## K3TaO8 (I-42m, No. 121)
DFT (LDA) results
remark: doubtful: it includes the strain energy of another functional's geometry
formation energy: -1.73 eV per atom

## NaBiS2 (R-3m), (11-20) surface, 16.1 Å film
PBE+D3(BJ) results
CBM depth below vacuum: 3.24 eV

## B2NP (R3m, No. 160), Ge dopant on a B site (next to 1 N), substituted fraction x = 1/26
PET-OMat-S (machine-learned potential) results
energy of substitution: 4.81 eV

## Zr2SiGe (P2_1/m, No. 11)
PW91 results
electronic density of states near the Fermi level (within about 0.2 eV): 0.260 states/eV per atom

## ZrNCl (R-3m, No. 166), atomically thin sheet, 2-layer slab
rev-vdW-DF2 results
computed band gap Eg: 1.82 eV
expt.: bulk ZrNCl (R-3m): band gap 2.5 eV

## Li2HgI4 (P-42m, No. 111)
PBE+D3(BJ) results
computed band gap Eg: 1.40 eV

## BaSn (Cmcm, No. 63)
MACE-MPA-0 (machine-learned potential) results
V/N: 39.6 Å³/atom
expt.: volume 38.53 Å³/atom (diffraction)

## HfZrC2 (R-3m, No. 166), (10-10)-oriented surface, 5.7 Å thick layer
DFT-PBEsol results
E_surf: 4.06 J/m²

## PtSn4 (Ccce), (001) surface, 13.1 Å film
DFT-PBE results
E_surf: 0.59 J/m²

## WMoN2 (P3m1, No. 156), neutral Mo-on-W antisite defect, 36-atom supercell at +1% (0001) epitaxial strain
DFT-PBE results
average outward breathing displacement of the defect's nearest neighbours: 0.032 Å
maximum host-atom displacement Δr_max: 0.036 Å

## BN (P-6m2, No. 187), atomically thin sheet, 4-layer slab
vdW-DF-cx results
cleavage energy: 0.44 J/m²

## CuAu-ordered GaAlAs2 (P-4m2)
GFN1-xTB (tight binding) results
bulk modulus B0: 62 GPa

## In4Ga3As7 (P1, No. 1)
DFT-PBEsol results
lattice parameter a: 5.908 Å
cell length b: 7.220 Å
length of lattice vector c: 9.376 Å

## KYCdAs2 (Cmc2_1, No. 36)
AM05 results
remark: doubtful: it includes the strain energy of another functional's geometry
formation energy: -0.74 eV per atom

## Na4ClF3 (Pm-3m, No. 221)
MACE-MPA-0 (machine-learned potential) results
V/N: 16.5 Å³/atom

## pyrite-type PtBi2 (Pa-3), (001) surface, 13.4 Å film
DFT (LDA) results
remark: doubtful: it includes the strain energy of another functional's geometry
E_surf: 0.73 J/m²

## Hf2Au, (001) surface slab, t ≈ 12 Å, outermost Hf atoms replaced with Mn
DFT-PBE results
total magnetic moment per atom: 1.51 Bohr magnetons per atom

## Ba2S3 (I4_1md, No. 109), (110)-oriented surface, 4.2 Å thick layer
optB88-vdW results
remark: doubtful: it includes the strain energy of another functional's geometry
E_surf: 0.54 J/m²

## Co3Fe (Pm-3m)
PET-OMat-S (machine-learned potential) results
polycrystalline shear modulus in the Voigt-Reuss-Hill approximation: 76.09 GPa
Young's modulus (Voigt–Reuss–Hill average): 200.5 GPa
c11: 234.8 GPa
c12: 156.7 GPa
c44: 118.7 GPa
VRH Poisson's ratio: 0.317

## ScGaS3 (P3m1, No. 156), atomically thin sheet, 1 ML
DFT (LDA) results
computed Eg (direct): 0.908 eV

## gamma-Ni2SiO4, neutral O monovacancy, 28-atom simulation cell
DFT-PBE results
remark: doubtful: the moment doesn't fit the electron count, so bands are partly filled on this k-mesh
net spin magnetisation per cell: 15.52 μ_B
largest atomic spin magnetic moment: 1.579 μ_B

## BiOBr, atomically thin sheet
DFT-r2SCAN results
valence band maximum below the vacuum level: 7.60 eV

## Co, (111) surface slab, t ≈ 10 Å, outermost Co atoms replaced with Cu
DFT-PBE results
total magnetic moment per atom: 0.95 Bohr magnetons per atom

## Sc2Ge2Se5 (P-3m1), sheet, 2 layers
DFT-HSE06 results
computed Eg (direct): 1.335 eV

## cubic BAs (F-43m, No. 216)
PBE+D3 results
polycrystalline shear modulus in the Voigt-Reuss-Hill approximation: 127.6 GPa
Young's modulus (Voigt–Reuss–Hill average): 288.8 GPa
c11: 267.5 GPa
c12: 62.45 GPa
c44: 147.7 GPa
VRH Poisson's ratio: 0.132
expt.: shear modulus 128 GPa (zinc blende, single crystal, from measured elastic constants), Young's modulus 388 GPa (cubic, single crystal), C11 291 GPa (single crystal, 295 K, picosecond interferometry), C12 79.5 GPa (zinc blende, single crystal, from C11 and literature bulk modulus), C44 173 GPa (single crystal, 295 K, picosecond interferometry), Poisson's ratio 0.22 (cubic)

## CaF2 (I4/mmm, No. 139), +1% biaxial strain in the (001) plane
PBE+D4 results
computed largest energy gap near the Fermi level: 6.937 eV
computed ε(lowest unoccupied) − ε(highest occupied): 6.937 eV
expt.: unstrained CaF2 (Fm-3m): optical gap 11.11 eV (single crystal, synchrotron normal-incidence reflectance)

## YScAlN3 (Imm2, No. 44)
HSEsol results
computed band gap Eg: 1.57 eV

## InGaSe2 (P63mc), sheet, 2 layers
optB88-vdW results
remark: doubtful
valence band maximum below the vacuum level: 5.98 eV

## AlAs, (110)-oriented surface, 4.0 Å thick layer
DFT-r2SCAN results
CBM depth below vacuum: 3.61 eV
expt.: AlAs (zincblende, F-43m): electron affinity 3.51 eV (298 K)

## WGeSi (I4mm, No. 107)
PET-OMat-S (machine-learned potential) results
V/N: 14.5 Å³/atom

## InGaAlAs3 (P3m1, No. 156)
DFT (LDA) results
remark: doubtful: the gap is so narrow that the bands may be inverted
directionally averaged hole effective mass (harmonic mean): 0.062 m_e

## gamma-Ge3N4 (Fd-3m, No. 227), vanadium dopant on a Ge site (4-fold site), substituted fraction x = 1/12
DFT (LDA) results
net spin magnetisation per cell: 0.911 μ_B
largest atomic spin magnetic moment: 0.767 μ_B